{"formula": "VNbCN", "sg": "R3m, rhombohedral", "xc": "PBEsol", "volume [Å3/atom]": 9.8}
{"formula": "Na2LiClBr2", "sg": "P3m1, trigonal", "case": "-2% biaxial strain parallel to (0001)", "xc": "HSE06@PBE", "calculated band gap [eV]": 5.37}
{"formula": "NiCo3Si8", "sg": "Cmmm, orthorhombic", "xc": "PBE", "volume [Å3/atom]": 12.9}
{"formula": "Mn3Fe3Sn2", "sg": "P-6m2, hexagonal", "case": "+3% biaxial strain parallel to (0001)", "xc": "LDA", "remark": "doubtful: the cell may not be fully relaxed", "DOS near EF (about ±0.2 eV) [states/eV per atom]": 0.949, "spin polarization around the Fermi energy [%]": -26.12, "largest on-site spin moment [Bohr magnetons]": 3.167}
{"formula": "PdC6", "sg": "P6/mmm, hexagonal", "xc": "PBEsol", "density [g/cm³]": 4.489, "mean nearest-neighbour (NN) spacing [Å]": 1.575, "a-axis lattice constant [Å]": 4.316, "lattice constant c [Å]": 4.092, "Pd-site bond length averaged over the 12 nearest neighbours [Å]": 2.507}
{"formula": "ordered Ge0.25Si0.75", "sg": "P-6m2, hexagonal", "case": "+1.5% (11-20) biaxial strain, out-of-plane dimension fixed", "xc": "PBEsol", "ΔE vs. the undeformed cell [meV/atom]": 6.219, "average in-plane normal stress (+ tensile, − compressive) [GPa]": 3.127}
{"formula": "TaNbCN", "sg": "P3m1, trigonal", "case": "under an applied pressure of 2.5 GPa", "xc": "PBEsol", "volume [Å3/atom]": 10.6}
{"formula": "ordered In0.75Sc0.25N", "sg": "P3m1, trigonal", "xc": "LDA", "hole conductivity effective mass (directional harmonic mean) [m₀]": 0.304}
{"formula": "ordered In0.5Al0.5N", "sg": "R3m, rhombohedral", "case": "under an applied pressure of 3 GPa", "xc": "PBEsol", "remark": "doubtful", "average high-frequency dielectric constant": 6.509}
{"formula": "ordered Mo0.75W0.25S2", "case": "two-dimensional structure, biaxially strained in plane by +0.8%", "xc": "PBE", "ionization potential [eV]": 5.82}
{"formula": "Ga4AsSb3", "sg": "Amm2", "case": "-1% uniaxial strain along [010]", "xc": "PBE", "ΔE vs. the undeformed cell [meV/atom]": 0.705, "axial stress under uniaxial loading (tensile positive) [GPa]": -0.768}
{"formula": "VNiCu", "sg": "Imm2", "case": "+3% uniaxial strain along [001]", "xc": "PET-OMat-S (machine-learned potential)", "ΔE vs. the undeformed cell [meV/atom]": 6.819, "axial stress under uniaxial loading (tensile positive) [GPa]": 5.718}
{"formula": "Li8GeO6", "sg": "P63cm", "xc": "HSE06@PBE", "calculated minimum direct band gap [eV]": 5.415}
{"formula": "GaAl2N3", "sg": "P63mc, hexagonal", "xc": "PBEsol", "electron band mass [m₀]": 0.26}
{"formula": "Ti3Ru2Al3", "sg": "Pmm2, orthorhombic", "case": "uniaxially strained by -1.6% along [100]", "xc": "PBE", "a-axis lattice constant [Å]": 3.126, "lattice parameter b [Å]": 4.372, "lattice constant c [Å]": 8.784, "density [g/cm³]": 5.903, "mean nearest-neighbour (NN) spacing [Å]": 2.619, "shortest Al–neighbor distance in the first coordination shell [Å]": 2.545}
{"formula": "ordered Ge0.5Si0.5O2", "sg": "Cmmm, orthorhombic", "xc": "r²SCAN", "calculated minimum direct band gap [eV]": 4.061}
{"formula": "CoPtAl2", "sg": "P4/mmm, tetragonal", "xc": "PET-OMat-S (machine-learned potential)", "ΔHf [eV atom⁻¹]": -0.77}
{"formula": "ScPbPCl2", "sg": "P-6m2", "xc": "r²SCAN+rVV10", "hole conductivity effective mass (directional harmonic mean) [m₀]": 1.290}
{"formula": "BiSbSTe2", "case": "sheet", "xc": "PBE+SOC", "calculated band gap [eV]": 0.57}
{"formula": "Si2GeN4", "sg": "P21/m, monoclinic", "case": "uniaxially strained by -1% along [010]", "xc": "PET-OMAD-S+D3(BJ) (machine-learned potential)", "ΔE vs. the undeformed cell [meV/atom]": 1.459, "axial stress under uniaxial loading (tensile positive) [GPa]": -4.320}
{"formula": "Ta2S5", "sg": "I4/mmm", "xc": "r²SCAN", "volume [Å3/atom]": 33.9}
{"formula": "Ag2Cu2Al3", "sg": "I4mm, tetragonal", "case": "-0.5% biaxial strain parallel to (001)", "xc": "r²SCAN", "a-axis lattice constant [Å]": 3.160, "lattice constant c [Å]": 20.33, "density [g/cm³]": 6.933, "mean nearest-neighbour (NN) spacing [Å]": 2.588, "shortest Cu–neighbor distance in the first coordination shell [Å]": 2.503, "d_max from Cu to its first coordination shell [Å]": 2.811}
{"formula": "ordered Sc0.5Al0.5N", "sg": "P4/mmm, tetragonal", "case": "uniaxially strained by +1% along [100]", "xc": "PBEsol", "ΔE vs. the undeformed cell [meV/atom]": 1.207, "axial stress under uniaxial loading (tensile positive) [GPa]": 4.322}
{"formula": "CrGeTe3", "sg": "R-3", "xc": "rev-vdW-DF2", "largest on-site spin moment [Bohr magnetons]": 3.008, "experiment": "ordered moment 3 μB (layered van der Waals crystal, ferromagnetic, single crystal, for Cr, 10 K, magnetization)"}
{"formula": "ordered GaSe0.5S0.5", "sg": "P3m1, trigonal", "case": "uniaxially strained by +2% along [11-20]", "xc": "PBE+D3(BJ)", "average lateral strain [%]": -0.501}
{"formula": "SnGe2Si3N8", "sg": "Pm", "case": "-1% uniaxial strain along [010]", "xc": "PBE", "volume [Å3/atom]": 12.1}
{"formula": "Sn2PBr", "sg": "Amm2, orthorhombic", "case": "under an applied pressure of 1.5 GPa", "xc": "r²SCAN", "remark": "doubtful: the gap is so narrow that the bands may be crossed or inverted", "calculated band gap [eV]": 0.14}
{"formula": "TiCl4", "sg": "P2/c, monoclinic", "xc": "rev-vdW-DF2", "volume [Å3/atom]": 24.7, "experiment": "TiCl4 (P21/c): volume 29.62 Å³/atom (150 K, diffraction)"}
{"formula": "MoReS2Te2", "case": "two-dimensional structure", "xc": "PBE", "remark": "doubtful", "electron work function [eV]": 3.73}
{"formula": "ordered Sn0.5Ge0.25Si0.25", "sg": "P-4m2, tetragonal", "case": "+1% biaxial strain parallel to (001)", "xc": "r²SCAN+rVV10", "volume [Å3/atom]": 28.1}
{"formula": "ZrWSe5", "sg": "I4mm, tetragonal", "case": "under an applied pressure of 3 GPa", "xc": "rSCAN", "remark": "doubtful", "DOS near EF (about ±0.2 eV) [states/eV per atom]": 0.508}
{"formula": "TiSi2GeO8", "sg": "P-1", "case": "at 12 GPa", "xc": "r²SCANh", "calculated band gap [eV]": 3.19}